Computed values

formula; symmetry; case; theory; remark; result; experiment
rhombohedral Y3C; R-3c; -; PBEsol; doubtful; "resistivity from phonons at 300 K (in the basal plane) 146.9 μΩ cm; resistivity from phonons at 300 K (along c) 164.5 μΩ cm; electron-phonon coupling constant λ 0.698; electrons' mean free path at 300 K 1.336 nm"; -
tetragonal ordered Mg0.5Hg0.5Te; P-4m2; -1% equibiaxial strain in (001); vdW-DF3-opt1; -; volume 34 Å³ per atom; -
In4PAs2Sb; P-4m2; -; PET-OMAD-S (machine-learned potential); -; "shear modulus (Hill average) 23.15 GPa; Young's modulus (Hill average) 60.48 GPa; elastic constant C11 87.32 GPa; elastic constant C12 25.78 GPa; elastic constant C13 42.96 GPa; elastic constant C33 70.80 GPa"; -
monoclinic Rb4HCl2Br; P2/m; -; rev-vdW-DF2; -; volume 36 Å³ per atom; -
tetragonal Nb2RuCu; P4/mmm; -; HSE06; -; volume 15 Å³ per atom; -
tetragonal Hf3PbO8; I-42m; -; AK13; -; "mean electronic relative permittivity 5.076; long-wavelength refractive index (mean over directions) 2.253; birefringence (extraordinary less ordinary index) -0.136"; -
rock-salt scandium nitride; Fm-3m; +1.5% [111] uniaxial strain; HSEsol; -; volume 11 Å³ per atom; unstrained ScN (Fm-3m): volume = 11.39 Å³/atom (diffraction)
rhombohedral In2Ga3N3Sb2; R3m; -; SOGGA; -; energy of formation -0.1 eV per atom; -
Hf5Ga2C3; R-3m; at 4 GPa; r2SCAN; -; change in volume -2.344 %; -
Be2HgZnSe4; P3m1; -; PBEsol; without LO-TO splitting; top optical phonon 539 cm⁻¹; -
trigonal AlBN2; P3m1; -; HSEsol; -; computed band gap 5.3 eV; -
NiZnTe; P4/nmm; -; MACE-MPA-0 (machine-learned potential); -; lowest optical phonon at the zone centre (negative if imaginary) -45.10 cm⁻¹; -
TaAgCo4; F-43m; -; HSE06; -; computed band gap 0.0 eV; -
orthorhombic ordered Hf0.5Zr0.5Au; Pmmm; -; PBEsol; -; "lowest optical phonon at the zone centre (negative if imaginary) 71.32 cm⁻¹; electron-phonon coupling constant λ 0.853; electrons' mean free path at 300 K 3.208 nm"; -
tetragonal V3Mo5; P4/mmm; -; r2SCAN; -; lowest optical phonon at the zone centre (negative if imaginary) 67.65 cm⁻¹; -
tetragonal Hf2WNi; P4/mmm; cell parameters taken from Ti2WNi; PBEsol; without LO-TO splitting; top optical phonon 222 cm⁻¹; -